bond-order (force field) gives Cd₆Te₅Se (P31m) (+2.4% biaxial strain in the (0001) plane, other dimensions held) an E(ε) − E(0) of 10.52 meV per atom and a mean in-plane stress (negative in compression) of 2.021 GPa.
MACE-MPA-0 (machine-learned potential) gives KSrNbTaO₆ (F4̄3m) a formation energy per atom of -2.88 eV per atom.
DFT-LDA predicts that LiTaO3 (Cmcm) (remark: doubtful: it includes the strain energy of another functional's geometry) has a formation energy per atom of -2.79 eV per atom. When LiTaO3 (rhombohedral, R3c) is measured, the formation enthalpy is -1416 kJ/mol (powder, 298 K, oxide melt solution calorimetry with thermochemical cycle).
revPBE gives ScInGa2O6 (R3) a V/N of 11.6 A^3/atom.
DFT (PBE) gives Au₂CuSn₃ (Cmc2₁) (+2% biaxial strain in the (001) plane, other dimensions held) a mean nearest-neighbor separation of 2.781 angstrom, a shortest Au–X distance (X in the first shell) of 2.721 angstrom and a first-shell Au bond distance (max.) of 3.061 angstrom.
SevenNet-0 (machine-learned potential) predicts that CuScF₄ (R3̄m) has a lowest ω_opt(Γ) (< 0 if imaginary) of -41.70 cm-1.
DFT-LDA gives ZrSnO₄ (Pnc2) a calculated bandgap energy of 2.91 eV.
PBE+rVV10L predicts that zinc-blende Si₀.₅Ge₀.₅ (F4̄3m) (+2.4% biaxial strain in the (110) plane) has an E(ε) − E(0) of 13.34 meV per atom and a mean in-plane stress (negative in compression) of 3.947 GPa.
WC predicts that ordered CdSe₀.₇₅Te₀.₂₅ (Cm) (+1.12% shear strain between [010] and [100]) has a hole effective mass (harmonic mean over directions) of 0.132 mₑ, an E(ε) − E(0) of 0.126 meV per atom and a shear stress σs of 0.119 GPa.
HSE06@PBE gives Ge3Si3N8 (P-6) a calculated bandgap energy of 4.37 eV.
vdW-DF-cx predicts that lithium hexafluoroarsenate (R3̄) (on the lattice of LiPtF6) has a calculated Eg (direct) of 4.542 eV.
PBEsol+D3 predicts that ordered In₀.₅Ga₀.₅S₀.₂₅Se₀.₇₅ (P3m1) (-3% uniaxial strain along [11-20]) has a calculated bandgap energy of 0.58 eV.
rev-vdW-DF2 gives gold (Fm3̄m) a D(E) averaged from about 0.2 eV below to about 0.2 eV above EF of 0.286 states/eV per atom, a Fermi velocity averaged over the Fermi surface of 13.42 10⁵ m/s, a shear modulus (VRH average) of 20.50 GPa, an isotropic Young's modulus in the Voigt–Reuss–Hill (VRH) scheme of 58.93 GPa, a C11 of 171.4 GPa and a C12 of 149.0 GPa. In the lab, it shows a shear modulus of 27 GPa (polycrystal, pure, annealed), a Young's modulus of 77 GPa (293 K), a C11 of 192.3 GPa (fcc, 300 K) and a C12 of 157 GPa (single crystal, 298 K, adiabatic).
r2SCAN meta-GGA gives TiWO5 (I4mm) a V/N of 17.4 A^3/atom.
PBE+D3(BJ) predicts that NbWS₄ (Cm) (+0.8% uniaxial strain along [001]) has a D(E) averaged from about 0.2 eV below to about 0.2 eV above EF of 0.448 states/eV per atom, an E(ε) − E(0) of 0.557 meV per atom and a σ_uniaxial (tensile > 0) of 1.591 GPa.
RPBE gives a sheet of GeBi₂STe₃ (remark: doubtful) an electron affinity of 4.73 eV.
DFT-LDA predicts that bismuth triiodide (P3̄) (+2.4% biaxial strain in the (0001) plane) has an effective mass of electrons of 0.55 mₑ.
DFT-LDA predicts that a sheet of thallium iodide has a formation energy per atom of -0.79 eV per atom.
DFT (PBEsol) predicts that ordered In₁.₅Al₀.₅NSb (Pmm2) (remark: doubtful: the k-mesh, or the interpolation on it, may be too coarse) has a D(E) averaged from about 0.2 eV below to about 0.2 eV above EF of 0.340 states/eV per atom.
PET-OMat-S (machine-learned potential) gives MnCuB₈ (C2/m) (at 6 GPa) a V/N of 7.6 A^3/atom.
PET-MAD-S 1.6 (machine-learned potential) gives W2Nb3 (Fmmm) (remark: without LO-TO splitting) a highest optical phonon frequency at Γ of 179 cm-1.
DFT (PBE) gives Fe2CoNiB4 (Pm) a D(E) averaged from about 0.2 eV below to about 0.2 eV above EF of 0.486 states/eV per atom, a near-EF spin polarization of -61.79 % and a largest local spin magnetic moment μ_spin of 0.621 Bohr magnetons.
DFT (PBEsol) gives Cu₃PS₂Se₂ (C2) (+4.5% shear strain between [100] and [010]) a calculated Eg (direct) of 0.418 eV.
PET-OMAD-S+D3(BJ) (machine-learned potential) gives HfZrCl8 (P2) (+1.5% biaxial strain in the (001) plane, other dimensions held) an E(ε) − E(0) of 1.377 meV per atom and a mean in-plane stress (negative in compression) of 0.535 GPa.
DFT (PBEsol) predicts that manganese silicon nitride (Pna2₁) (+0.5% biaxial strain in the (010) plane) has an effective mass of electrons of 3.37 mₑ.
SevenNet-0 (machine-learned potential) predicts that GeTi₂O₆ (C222) has a formation energy per atom of -2.59 eV per atom.
PET-MAD-S 1.6 (machine-learned potential) predicts that NaBiSeTe (R3m) has a shear modulus (VRH average) of 18.56 GPa, an isotropic Young's modulus in the Voigt–Reuss–Hill (VRH) scheme of 46.72 GPa, a C11 of 64.65 GPa, a C12 of 20.09 GPa, a C13 of 19.97 GPa and a C33 of 45.11 GPa.
DFT (PBEsol) predicts that CoCu (P6̄m2) has a V/N of 11.0 A^3/atom.
r2SCAN meta-GGA gives NaBBr₄ (Cmcm) a calculated Eg (direct) of 4.764 eV.
DFT (PBE) predicts that HfCo₆Ge₆ (P6/mmm) has a V/N of 13.3 A^3/atom.
r2SCAN meta-GGA gives Sr3VRu2O9 (P63/mmc) a largest local spin magnetic moment μ_spin of 0.000 Bohr magnetons.
WC gives awaruite (Ni₃Fe) a D(E) averaged from about 0.2 eV below to about 0.2 eV above EF of 0.704 states/eV per atom, a Fermi velocity averaged over the Fermi surface of 3.420 10⁵ m/s, a near-EF spin polarization of -58.74 % and a largest local spin magnetic moment μ_spin of 2.917 Bohr magnetons. In experiments on Ni3Fe (Pm-3m), the ordered moment is 2.99 μB (Cu3Au type, for Fe, ordered state).